DFT results

C18H16S2 [P21/c, No. 14] | HSE06+D3(BJ) | V/N: 10 Å³ per atom; vs experiment: volume 10.58 Å³/atom (300 K, diffraction)
Ca2PtAu [Amm2, No. 38], +2.4% uniaxial deformation along [100] | r²SCAN+SOC | V/N: 24 Å³ per atom
AgCuHgGeS4 [Ama2] | DFT-HSE06 (remark: doubtful: it includes the strain energy of another functional's geometry) | E_f: -0.2 eV per atom
Pd7Ni [Fm-3m, No. 225], ferromagnetic (111) sheets with alternating magnetization | DFT-PBEsol | DOS near EF (about ±0.4 eV): 1.777 states/eV per atom | max. atomic spin moment ms: 0.857 Bohr magnetons | total energy minus that of the run with ferromagnetic starting moments: 102.7 meV per Ni atom
cadmium sulfide [Cmcm, No. 63] | r²SCAN+rVV10 | calculated lowest direct bandgap: 1.571 eV; vs experiment: CdS (hexagonal, P63mc): band gap 2.42 eV
xenon [P63/mmc, No. 194] | DFT (LDA) | V/N: 50 Å³ per atom
TiMoAs [P-62m, No. 189] | MACE-MPA-0 (machine-learned potential) | lowest optical phonon frequency at Γ (imaginary shown as negative): 105.3 cm^-1
C18H10Cl2O2Se2 [P-1, No. 2], under an applied pressure of 1 GPa | DD-RSH-CAM | calculated lowest direct bandgap: 2.567 eV